We ran DFT-PBEsol on ordered ScGa<sub>0.5</sub>Al<sub>0.5</sub>O<sub>3</sub> in Cm, no. 8 (+2.4% biaxial strain in the (100) plane) (remark: doubtful) and found that its hole mass (harmonic mean over directions) is 2.432 m_e.

We ran DFT-r2SCAN on HfVSe4 in Pc and found that its theoretical band gap is 0.0 eV.

When Al3PAsSb in P3m1 is calculated with DFT-PBEsol (remark: doubtful), the electron effective mass is 0.34 electron masses.

When NbN in Fm-3m, no. 225 is calculated with PW91, the mean Fermi velocity is 8.778 10⁵ m/s.

When Mg6Se5Te in P3m1 is calculated with DFT-PBE (remark: without LO-TO splitting), the highest zone-center phonon is 316 cm⁻¹.

When ZrNiGe<sub>2</sub> in Pmn2<sub>1</sub>, no. 31 (+2% biaxial strain in the (010) plane, other dimensions held) is calculated with DFT-PBEsol, the density of states within about 0.2 eV of the Fermi level is 0.425 states/eV per atom, the energy relative to the unstrained cell is 10.69 meV/atom and the mean in-plane stress, positive in tension is 5.404 GPa.

We ran DFT-PBE on Na5NiSO2 in P4/mmm (+1% biaxial strain in the (100) plane) and found that its density of states within about 0.2 eV of the Fermi level is 0.612 states/eV per atom, its spin polarisation near the Fermi level is -100 % and its largest spin moment on one atom is 0.760 μB.

We ran PET-MAD-S 1.6 (machine-learned potential) on B2NP in R3m and found that its elastic constant C44 is 177.4 GPa.

When HfNb<sub>4</sub>N<sub>5</sub> in Immm, no. 71 is calculated with DFT-PBEsol, the density of states within about 0.2 eV of the Fermi level is 0.346 states/eV per atom.

When Au in Fm-3m (at 6 GPa) is calculated with EAM (force field), the volume is 16 Å³ per atom. In experiments on Au (Fm-3m) at ambient pressure, the volume is 16.88 Å³/atom (293 K, diffraction).

We ran PBE+U on Pb<sub>3</sub>HfTi<sub>2</sub>O<sub>9</sub> in P4/mmm, no. 123 and found that its theoretical band gap is 2.2 eV.

We ran rSCAN on CoPt in Pmma and found that its density of states within about 0.2 eV of the Fermi level is 0.791 states/eV per atom, its mean Fermi velocity is 3.580 10⁵ m/s, its spin polarisation near the Fermi level is -65.06 % and its largest spin moment on one atom is 2.140 μB. As measured, CoPt (CuAuI type, P4/mmm) has an ordered moment of 1.6 μB (for Co, ordered).

When Ti<sub>3</sub>Ta<sub>3</sub>Al<sub>2</sub>C<sub>4</sub> in P-3m1, no. 164 (+2.4% biaxial strain in the (0001) plane) is calculated with WC, the density of states within about 0.4 eV of the Fermi level is 0.322 states/eV per atom.

When a two-dimensional crystal of ordered W<sub>0.5</sub>Mo<sub>0.5</sub>O<sub>3</sub> (-1.2% biaxial strain in its plane) is calculated with DFT-PBE (remark: doubtful), the shortest distance from W to its first shell of neighbours is 1.691 Å.

We ran DFT-PBE on Ni2Pt2GeSi3 in Pm (at 2.5 GPa) and found that its volume is 14 Å³ per atom.

When MnCoNi<sub>4</sub>Al<sub>4</sub> in P4mm, no. 99 (+3% biaxial strain in the (001) plane) is calculated with DFT (LDA), the density of states within about 0.2 eV of the Fermi level is 0.554 states/eV per atom, the spin polarisation near the Fermi level is -0.39 % and the largest spin moment on one atom is 3.132 μB.